{"compound": "CuCaO2", "space_group": "No. 65", "method": "r²SCAN", "remark": "without LO-TO splitting", "ω_max(Γ) [1/cm]": 580, "experiment": "CuCaO2 (infinite-layer, P4/mmm): highest zone-centre phonon = 573 cm⁻¹ (film, 300 K, infrared reflectivity)"}
{"compound": "VS3", "space_group": "P21/m", "method": "r²SCAN+rVV10", "remark": "without LO-TO splitting", "ω_max(Γ) [1/cm]": 603}
{"compound": "MgCrVP2O8F2", "space_group": "No. 2", "method": "r²SCAN+U", "remark": "without LO-TO splitting", "ω_max(Γ) [1/cm]": 1139}
{"compound": "θ-aluminium oxide", "method": "r²SCAN", "remark": "without LO-TO splitting", "ω_max(Γ) [1/cm]": 843, "experiment": "Al2O3 (corundum, R-3c): highest zone-centre phonon = 751 cm⁻¹ (ceramic, Raman backscattering)"}
{"compound": "Ag3PS4 (silver tetrathiophosphate)", "space_group": "No. 31", "method": "r²SCAN", "remark": "without LO-TO splitting", "ω_max(Γ) [1/cm]": 532}
{"compound": "CoSn", "space_group": "P6/mmm", "method": "r²SCAN", "remark": "without LO-TO splitting", "ω_max(Γ) [1/cm]": 266}
{"compound": "AgBiO2", "space_group": "P21/m", "method": "r²SCAN+rVV10", "remark": "without LO-TO splitting", "ω_max(Γ) [1/cm]": 570}
{"compound": "PdCaAsO6", "space_group": "No. 149", "method": "r²SCAN", "remark": "without LO-TO splitting", "ω_max(Γ) [1/cm]": 689}
{"compound": "SrY2O4", "space_group": "Cmcm", "method": "r²SCAN", "remark": "without LO-TO splitting", "ω_max(Γ) [1/cm]": 601}
{"compound": "VHfGe", "space_group": "No. 139", "method": "r²SCAN", "remark": "without LO-TO splitting", "ω_max(Γ) [1/cm]": 296}
{"compound": "CrBa2O5", "space_group": "No. 12", "method": "r²SCAN", "remark": "without LO-TO splitting", "ω_max(Γ) [1/cm]": 942}
{"compound": "ZrSr2GeO6", "space_group": "No. 225", "method": "r²SCAN", "remark": "has imaginary modes; without LO-TO splitting", "ω_max(Γ) [1/cm]": 840}
{"compound": "MnZnLa2O6", "space_group": "No. 12", "method": "r²SCAN+U", "remark": "without LO-TO splitting", "ω_max(Γ) [1/cm]": 688}
{"compound": "CoCaBaN2", "space_group": "No. 12", "method": "r²SCAN", "remark": "without LO-TO splitting", "ω_max(Γ) [1/cm]": 645}
{"compound": "SnSr2BaS4", "space_group": "No. 74", "method": "r²SCAN+rVV10", "remark": "has imaginary modes; without LO-TO splitting", "ω_max(Γ) [1/cm]": 259}
{"compound": "Zn3BeS4", "space_group": "P-43m", "method": "r²SCAN", "remark": "without LO-TO splitting", "ω_max(Γ) [1/cm]": 490}